Calculated properties

Q: What does PET-OMAD-S (machine-learned potential) give for a neutral carbon vacancy in ZrNbCN (P4/mmm, No. 123) (+3.6% biaxial strain in the (001) plane of the ordered structure, 32-atom supercell, referenced to the pure elements)?
A: The energy of formation is 0.19 eV.

Q: What does r2SCAN give for the (11-20) surface of delafossite LaCuO2 (R-3m) (3.8 Å film)?
A: The γ$_{surf}$ is 0.73 J/m².

Task: estimate the mBJ result for a substitutional nitrogen impurity at the oxygen site in zinc(II) oxide (Imm2, No. 44) (12.5% N-doped, under -4.5% (110) epitaxial strain) (remark: doubtful).
Answer: total spin magnetic moment of the cell 1 μ_B

Q: What does PBE give for the Pt$_2$GaSb (100) surface (Pmn2$_1$, No. 31) (thickness t = 3.8 Å) (remark: doubtful: it includes the strain energy of another functional's geometry)?
A: The γ$_{surf}$ is 0.67 J/m².

Task: estimate the PBEsol result for a neutral silicon-on-carbon antisite (site 5 of 5) in Si$_6$C$_5$Ge (Cm, No. 8) (24-atom cell, chemical potentials of the pure elements) (remark: doubtful: it includes the strain energy of another functional's geometry).
Answer: energy of formation 2.64 eV

Q: What does r2SCAN+rVV10 give for Sn$_7$ZnO$_8$ (Pmm2, No. 25) (remark: doubtful: it includes the strain energy of another functional's geometry)?
A: The heat of formation is -1.42 eV/atom.

Q: What does PBEsol give for BaCa$_2$As$_2$ (Cmc2$_1$, No. 36) (remark: doubtful)?
A: The ⟨ε$_∞$⟩ is 9.419.

Q: What does PBE+D3(BJ) give for a sheet of 2H-tin(IV) sulfide (1L nanosheet)?
A: The electron band mass is 0.38 m₀.

Q: What does PBEsol give for BiGeSbTe4 (C2/m, monoclinic)?
A: The heat of formation is -0.02 eV/atom.

Q: What does PBEsol give for the MgFeO$_2$ (11-20) surface (R-3m, No. 166) (thickness t = 7.4 Å)?
A: The computed E$_g$ is 0.00 eV.

Q: What does HSEsol give for Ga2LaYO6 (R32) (remark: doubtful: it includes the strain energy of another functional's geometry)?
A: The GaYO$_3$–GaLaO$_3$ mixing energy (R-3c endmembers as reference) is 12.06 meV atom⁻¹.

Task: estimate the PBE+D3(BJ) result for ZrSSe (P3m1).
Answer: lattice parameter a 3.686 Å and lattice constant c 5.887 Å

Q: What does PET-OMat-S (machine-learned potential) give for a neutral lithium interstitial in ordered Ge$_{0.25}$Si$_{0.75}$O$_2$ (Cmmm, No. 65) (24-atom cell, chemical potentials of the pure elements)?
A: The energy of formation is 1.36 eV.

Task: estimate the r2SCAN result for ordered Mg$_{0.4}$Cd$_{0.4}$Hg$_{0.2}$Se (C2, No. 5).
Answer: computed E$_g$ 1.48 eV

Q: What does PET-MAD-S 1.6 (machine-learned potential) give for a neutral Ti-on-Al antisite (next to 8 Al, 3 Nb and 1 Ti) in TiNbAl6 (C2/m) (24-atom cell, from the pure elements)?
A: The energy of formation is 0.91 eV.

Task: estimate the PBEsol result for PtPd$_3$Ni$_2$Si$_3$ (Amm2, No. 38).
Answer: lattice parameter a 3.521 Å, lattice parameter b 10.58 Å, lattice constant c 6.273 Å, ρ 10.18 g/cm^3, avg. NN distance r$_{NN}$ 2.358 Å and shortest interatomic distance 2.302 Å

Task: estimate the PBEsol0 result for Sn substituting for As (site 3 of 3) in Al2PAs (Cm) (8.33% Sn).
Answer: computed occupied-unoccupied gap 1.306 eV and maximum local spin moment 0.236 μ_B

Q: What does PBEsol give for LiY$_3$S$_3$Te$_2$ (P-62m, No. 189)?
A: The frequency of the highest optical mode at Γ in the computed cell is 449.8 cm⁻¹.

Q: What does PBE give for a substitutional lead impurity at the aluminum site in ordered In$_{0.25}$Al$_{0.75}$As (P-43m, No. 215) (1 in every 12 substituted)?
A: The substitution energy E$_{sub}$ is 1.82 eV.

Task: estimate the PBE+D3 result for a substitutional tellurium impurity at the iodine site in CsRbSnI$_6$ (F-43m, No. 216) (doped with 16.7% tellurium) (remark: doubtful: the moment doesn't fit the electron count, so bands are partly filled on this k-mesh).
Answer: total spin magnetic moment of the cell 0.842 μ_B and maximum local spin moment 0.681 μ_B

Task: estimate the PBE result for mercuric sulfide (P6$_3$mc, No. 186).
Answer: lattice parameter a 4.238 Å and lattice constant c 20.76 Å

Task: estimate the WC result for the MgScGe$_2$ (010) surface (Amm2, No. 38) (thickness t = 8.1 Å) (remark: doubtful: it includes the strain energy of another functional's geometry).
Answer: γ$_{surf}$ 1.22 J/m²

Q: What does PBE give for LaSc$_3$Ge$_4$Si$_4$ (C222, No. 21)?
A: The heat of formation is -0.40 eV/atom.

Q: What does PBEsol give for a neutral oxygen vacancy in ordered Mg$_{0.5}$Zn$_{0.5}$O (R-3m, No. 166) (52-atom simulation cell)?
A: The computed width of the largest electronic gap close to E$_F$ is 1.843 eV and the computed occupied-unoccupied gap is 1.843 eV.
Experiment gives Mg0.5Zn0.5O (alloy) a band gap of 4.5 eV (film).

Q: What does PBE+D3(BJ) give for a substitutional indium impurity at the germanium site in ordered Ge$_{1.5}$Si$_{1.5}$N$_4$ (P-6, No. 174) (1 in every 6 substituted) (remark: doubtful: the moment doesn't fit the electron count, so bands are partly filled on this k-mesh)?
A: The total spin magnetic moment of the cell is 0.846 μ_B and the maximum local spin moment is 0.264 μ_B.

Q: What does PBE give for C15 HfW2 (Fd-3m)?
A: The density of states within about 0.4 eV of the Fermi energy is 0.456 states/eV per atom.

Task: estimate the WC result for a substitutional aluminum impurity at the zinc site (site 1 of 3) in Ag$_3$Zn$_3$Sn$_2$ (Pm, No. 6) (8.33% Al-doped, at a (010) biaxial strain of -0.5% (ordered structure's axes)).
Answer: density of states within about 0.4 eV of the Fermi energy 0.292 states/eV per atom

Q: What does LDA give for a substitutional indium dopant in beta-tin elemental silicon (I4$_1$/amd, No. 141) (1 in every 48 substituted)?
A: The density of states within about 0.4 eV of the Fermi energy is 0.376 states/eV per atom.

Task: estimate the SevenNet-l3i5 (machine-learned potential) result for tin(IV) selenide (Fd-3m, No. 227).
Answer: longitudinal acoustic velocity (polycrystalline average) 2.907 km s⁻¹, polycrystalline shear wave velocity 1.566 km s⁻¹ and Debye temperature Θ$_D$ from the average sound velocity 170.4 K
Measurements on SnSe2 (1T, CdI2-type, P-3m1) find a Debye temperature of 180 K (powder, calorimetric, low-temperature heat capacity).

Q: What does r2SCAN give for Ge3C (P-6m2) (remark: doubtful: it includes the strain energy of another functional's geometry)?
A: The heat of formation is 0.61 eV/atom.

Task: estimate the PBE result for Mo6C5 (C2/m).
Answer: lattice parameter a 5.362 Å, lattice parameter b 9.344 Å, lattice constant c 5.319 Å, ρ 8.414 g/cm^3, avg. NN distance r$_{NN}$ 2.079 Å and cell angle beta (conventional cell) 109.7 °

Q: What does PBEsol give for a neutral sulfur-on-selenium antisite (next to 1 Hf and 2 Zr) in a sheet of Hf$_2$ZrS$_3$Se$_3$ (27-atom simulation cell)?
A: The electron affinity (EA) is 5.17 eV.